OFR2 predicts that Mg$_{3}$HgS$_{2}$Te$_{2}$ (P3m1) has a hole effective mass (harmonic mean over directions) of 0.288 m₀. MACE-MPA-0 (machine-learned potential) gives Ge (R$\bar{3}$m) (remark: doubtful) a volume per atom of 19.9 A^3/atom. In experiments on Ge (Fd-3m), the volume is 22.63 Å³/atom (diffraction). r²SCAN+rVV10+SOC predicts that Ba$_{4}$Cl$_{3}$FAt$_{4}$ (I$\bar{4}$2m) has a hole effective mass (harmonic mean over directions) of 0.634 m₀. HSE06 predicts that Sc2Zr2FeRuCo2 (I4mm) has an E$_{f}$ of -0.23 eV atom⁻¹. rev-vdW-DF2 gives AlPbTe$_{3}$ (P$\bar{3}$1m) a volume per atom of 32.8 A^3/atom. HSE06 predicts that SrGa$_{4}$O$_{7}$ (C2/c) (+0.8% strain applied along the [001] axis) has a calculated bandgap of 4.37 eV. HISS gives CdZnGe (Cmcm) (remark: doubtful: the cell's symmetry or starting geometry may have kept it from a lower structure) a volume per atom of 20.1 A^3/atom. PBEsol gives In$_{2}$GaN$_{3}$ (P$\bar{3}$m1) (+2% (0001) biaxial strain) (remark: without LO-TO splitting) a top zone-centre optical mode of 531 cm-1. SCAN predicts that TiAg5 (P4/mmm) (on the lattice of ZrAg5) has a density of electronic states g(E) within roughly 0.2 eV on either side of the Fermi level of 0.463 states/eV per atom, a near-E$_{F}$ spin polarization of 15.08 % and a maximum local spin moment of 1.022 μB. PBEsol gives SnZn$_{4}$Se$_{5}$ (Imm2) (+1% (001) biaxial strain) an energy difference ΔE with respect to the unstrained lattice of 0.756 meV/atom and a half-trace of the in-plane stress tensor (compression negative) of 0.488 GPa. PBEsol predicts that Mg$_{2}$HfS$_{3}$O (Cm) has a static dielectric constant ε$_{0}$ of 12.5. r²SCAN predicts that Zn$_{3}$CoN (P4/mmm) has a magnetization M of 0.17 μ_B/atom.